Simulation summary

At the DFT (PBE) level, ordered Ba0.25Sr0.75FCl (space group I4mm) shows a cell volume per atom of 21 A^3/atom.
Measurements on InSb (F-43m) find a volume of 33.85 Å³/atom (diffraction). At the r2SCAN meta-GGA level, zinc-blende InSb (space group F-43m) shows a cell volume per atom of 35 A^3/atom.
At the PET-OMat-S (machine-learned potential) level, CoCu (space group R-3m) shows a cell volume per atom of 11 A^3/atom.
As measured, CuInSe2 (I-42d) has a volume of 24.26 Å³/atom (diffraction). According to DFT (PBEsol), CuInSe2 (space group R3m) has a cell volume per atom of 24 A^3/atom.
At the r2SCAN meta-GGA level, Sc6In2CN (space group Fm-3m) shows a cell volume per atom of 18 A^3/atom.
According to PET-OMat-S (machine-learned potential), Be3ZnS2Se2 (space group R3m) has a cell volume per atom of 17 A^3/atom.
According to SevenNet-0 (machine-learned potential), CuAlSnO4 (space group Imma) has a cell volume per atom of 11 A^3/atom.
Measurements on Ca2N (R-3m) find a volume of 24.02 Å³/atom (298 K, diffraction). At the DFT (PBEsol) level, Ca2N (space group R-3m) shows a cell volume per atom of 23 A^3/atom.
At the SevenNet-l3i5 (machine-learned potential) level, SrCaHf2O4F4 (space group Pm) shows a cell volume per atom of 13 A^3/atom.
Experiment gives MgGeO3 (C2/c) a volume of 10.88 Å³/atom (293 K, diffraction). At the SevenNet-0 (machine-learned potential) level, MgGeO3 (space group R32) shows a cell volume per atom of 10 A^3/atom.
According to rigid-ion Morse (force field), CoNiTiSnO6 (space group R3) has a cell volume per atom of 11 A^3/atom.
According to DFT (PBEsol), ordered HfSn0.5Ge0.5O4 (space group Pm) has a cell volume per atom of 11 A^3/atom.
At the r2SCAN meta-GGA level, PbSnSeS (space group C2) shows a cell volume per atom of 28 A^3/atom.
At the rev-vdW-DF2 level, GeSb2Te4 (space group R3m) shows a cell volume per atom of 31 A^3/atom.
At the DFT (PBEsol) level, ordered PbHf0.5Ti0.5O3 (space group P4/mmm) shows a cell volume per atom of 13 A^3/atom.
At the SevenNet-0 (machine-learned potential) level, MoOS (space group F-43m) shows a cell volume per atom of 13 A^3/atom.
According to PBEsol+D3(BJ), CdAlInTe4 (space group I-4) has a cell volume per atom of 31 A^3/atom.
According to DFT (PBEsol), SnPb3Se4 (space group Pm-3m) has a cell volume per atom of 28 A^3/atom.
According to PET-OMAD-S (machine-learned potential), ordered ScTaAl1.5Ga0.5Si2 (space group C2) has a cell volume per atom of 16 A^3/atom.
According to DFT (PBE), ordered RuNiSn0.5Ge0.5Si (space group Pm) has a cell volume per atom of 15 A^3/atom.
At the DFT (PBEsol) level, GaBSb2 (space group R3m) shows a cell volume per atom of 23 A^3/atom.
At the r2SCAN meta-GGA level, MgHgZnTe3 (space group P3m1) shows a cell volume per atom of 33 A^3/atom.
In experiments on CaSi2 (P-3m1), the volume is 22.25 Å³/atom (diffraction). According to PET-OMat-S (machine-learned potential), 3R-CaSi2 (space group R-3m) has a cell volume per atom of 23 A^3/atom.
According to DFT (PBEsol), gamma′-AlCo3 (remark: doubtful) has a cell volume per atom of 11 A^3/atom.
Measurements on Ta2O5 (Pmmm) find a volume of 12.73 Å³/atom (diffraction). At the PET-MAD-S 1.6 (machine-learned potential) level, Ta2O5 (space group Pmmn) shows a cell volume per atom of 14 A^3/atom.
According to GFN1-xTB (tight binding), In3P2As (space group Pm) has a cell volume per atom of 27 A^3/atom.
At the PET-MAD-S 1.6+D3(BJ) (machine-learned potential) level, InGaAlAs3 (space group P3m1) shows a cell volume per atom of 24 A^3/atom.
At the GFN1-xTB (tight binding) level, GeSi2N4 (space group Pm) shows a cell volume per atom of 12 A^3/atom.
When TiC (Fm-3m) is measured, the volume is 10.13 Å³/atom (diffraction). At the DFT (PBE) level, B3 TiC shows a cell volume per atom of 13 A^3/atom.
In experiments on PbTiO3 (P4mm), the volume is 12.66 Å³/atom (90 K, diffraction). At the SevenNet-0+D3(BJ) (machine-learned potential) level, tetragonal PbTiO3 shows a cell volume per atom of 13 A^3/atom.
Experimentally, TiH2 (Fm-3m) has a volume of 7.42 Å³/atom (diffraction). According to DFT (PBE), δ-TiH2 has a cell volume per atom of 7 A^3/atom.
Experimentally, TiO2 (P42/mnm) has a volume of 10.41 Å³/atom (diffraction). At the optB88-vdW level, TiO2 (space group P4_2/nmc) shows a cell volume per atom of 10 A^3/atom.